Computed values

HISS gives Mg8HfZr3Pb4 (space group I4/mmm) a density of states N(E) averaged over approximately EF ± 0.4 eV of 0.364 states/eV per atom and a ΔE_mix vs. P4/mmm Mg2HfPb and P4/mmm Mg2ZrPb of -0.820 meV atom⁻¹.

In experiments on TiPt3 (Pm-3m), the work function is 5.02 eV (single crystal, (111) face, ultraviolet photoelectron spectroscopy). r2SCAN+SOC gives the L12 TiPt3(311) surface (film 3.5 angstroms in thickness) an electron work function of 4.74 eV.

r2SCAN meta-GGA predicts that Ba5Sr3Ca2Zn2 (space group Imm2) has a calculated density of 3.322 g/cm^3, an average nearest-neighbor distance of 3.820 Å, a cell length a of 5.875 Å, a lattice parameter b of 5.901 Å, a c-axis lattice parameter of 33.46 Å and an average distance from Ba to its 5 nearest neighbors of 3.805 Å.

HSE06 hybrid DFT predicts that MgB4 (space group Pnma) has a theoretical energy gap of 0.69 eV.

GGA-PBEsol predicts that a neutral S vacancy (site 1 of 3) in Zn2STe (space group Cm) (36-atom cell, from the pure elements) (remark: doubtful: it relaxed to a cell whose proportions differ from the given one's by over 8%) has a formation energy of 3.44 eV.

HSE12 gives the (001) surface of ZrTiSn (space group P4/nmm) (7.7 Å film) (remark: doubtful: it includes the strain energy of another functional's geometry) a surface energy of 1.25 J m-2.

GGA-PBEsol predicts that Pb substituting for Sn (Pb_Sn) (next to 4 S and 2 Se) in a sheet of HfSn2S3Se3 (Pb doping level: 25%) has an electron work function of 6.03 eV.

GGA-PBEsol gives the neutral Sr vacancy (V_Sr) in Sr3Ca3As4P2 (space group P-62m) (36-atom supercell) a theoretical gap between the highest occupied and lowest unoccupied levels of 0.000 eV.

r2SCAN+SOC predicts that ZrSe2I2 (space group C2/m) has an orientationally averaged effective hole mass (harmonic average) of 1.037 m0.

SevenNet-l3i5 (machine-learned potential) gives the (10-10) surface of MgAl2B6 (space group P6/mmm) (4.5 Å film) a surface energy of 2.54 J m-2.

r2SCAN meta-GGA gives a neutral Cu-on-Zr antisite defect (Cu_Zr) in ZrTiCu2Si4 (space group P4mm) (32-atom cell, μi = μi(pure element)) a formation energy of 3.96 eV.

r2SCAN meta-GGA predicts that the (10-10) surface of Zr3RhNi2Ga3 (space group P-62m) (6.0 Å film) has a density of states N(E) averaged over approximately EF ± 0.2 eV of 1.101 states/eV per atom.

r2SCAN meta-GGA gives a sheet of TaMoSe3Te an E_vac − E_CBM of 5.10 eV.

HSE06 hybrid DFT predicts that the Ir3B2(010) surface (space group Fdd2) (film 12.0 angstroms in thickness) (remark: doubtful: it includes the strain energy of another functional's geometry) has a surface energy of 2.89 J m-2.

r2SCAN-L predicts that the VNi2Ge(010) surface (space group P21/m) (film 5.7 angstroms in thickness) has a density of states N(E) averaged over approximately EF ± 0.2 eV of 1.046 states/eV per atom.

PBEsol+DMFT gives CaV2O4 (space group Cmcm) a largest screened d-shell local moment in the paramagnetic phase of 1.915 μ_B and a maximum short-time (τ = 0) d-shell moment of 2.134 μ_B.

r2SCAN meta-GGA predicts that SnSi2Ge3 (space group P21) has a theoretical largest energy gap near the Fermi level of 0.622 eV and a theoretical gap between the highest occupied and lowest unoccupied levels of 0.622 eV.

r2SCAN meta-GGA gives the Ti4CrAlN2(11-20) surface (space group P-6m2) (film 4.4 angstroms in thickness) a density of states N(E) averaged over approximately EF ± 0.2 eV of 0.591 states/eV per atom, a spin polarization ratio near the Fermi energy of 1.05 % and a largest local spin magnetic moment μ_spin of 2.935 μ_B.

GGA-PBEsol predicts that Ga substituting for Fe (Ga_Fe) in Fe3Ge (space group Pm-3m) (site fraction 1/24) has a cell length a of 3.587 Å, an average bond length at the dopant site (12 nearest neighbors) of 2.563 Å and a change in average atomic volume of 0.174 %.

r2SCAN meta-GGA predicts that Ta substituting for Cr (Ta_Cr) in A15 Cr3Si (site fraction 1/24) has a cell length a of 4.511 Å, an average bond length at the dopant site (14 nearest neighbors) of 2.661 Å and a change in average atomic volume of 2.080 %.

HSE06 hybrid DFT gives P substituting for B (P_B) in Nb3Ru5B2 (space group P4/mbm) (site fraction 1/8) a density of states N(E) averaged over approximately EF ± 0.4 eV of 0.239 states/eV per atom.

r2SCAN meta-GGA gives a neutral Cd vacancy (site 3 of 4) in Mg2Cd4ZnSe7 (space group R3m) (42-atom cell) (remark: doubtful: the moment doesn't fit the electron count, so bands are partly filled on this k-mesh) a theoretical largest energy gap near the Fermi level of 1.065 eV and a theoretical gap between the highest occupied and lowest unoccupied levels of 0.000 eV.

HSE06 hybrid DFT gives the HfZr3N2(010) surface (space group Amm2) (film 11.4 angstroms in thickness) a density of states N(E) averaged over approximately EF ± 0.2 eV of 0.424 states/eV per atom.

HSE06 hybrid DFT gives a neutral O interstitial in Cd2SSe (space group R3m) (48-atom cell, from the pure elements) a formation energy of 0.15 eV.

r2SCAN meta-GGA gives Na2SnI4 (space group Cmmm) an E_f of -1.22 eV/atom.

GGA-PBEsol gives Mn3FeAl4 (space group P4/mmm) a cell length a of 2.830 Å and a c-axis lattice parameter of 12.20 Å.

Measurements on PuRh3 (Pm-3m) find a volume of 16.11 Å³/atom (diffraction). DFT-LDA predicts that PuRh3 (space group Pm-3m) has a volume of 14.9 Å³ per atom.

GGA-PBEsol gives the (001) surface of CsHg2GaTe4 (space group I222) (18.9 Å film) an E_vac − E_CBM of 4.02 eV.

DFT-LDA predicts that the neutral Te vacancy (V_Te) (site 4 of 9) in Sc2Bi3SbTe9 (space group P1) (30-atom cell, μi = μi(pure element)) (remark: doubtful: it includes the strain energy of another functional's geometry) has a formation energy of 1.67 eV.

r2SCAN meta-GGA predicts that Li3TaO4 (space group C2/m) has a cell length a of 9.821 Å, a lattice parameter b of 3.041 Å and a c-axis lattice parameter of 5.113 Å.

B1WC gives a neutral Se-on-Mg antisite defect (Se_Mg) in MgAl2Se4 (space group P-42m) (28-atom supercell) a theoretical largest energy gap near the Fermi level of 2.200 eV and a theoretical gap between the highest occupied and lowest unoccupied levels of 2.200 eV.

TM gives a neutral Ga-on-P antisite in Ga4Al2PAs5 (space group R3) (48-atom cell) (remark: doubtful: the moment doesn't fit the electron count, so bands are partly filled on this k-mesh) a total spin magnetic moment of the cell of 0.750 μ_B and a largest local spin magnetic moment μ_spin of 0.103 μ_B.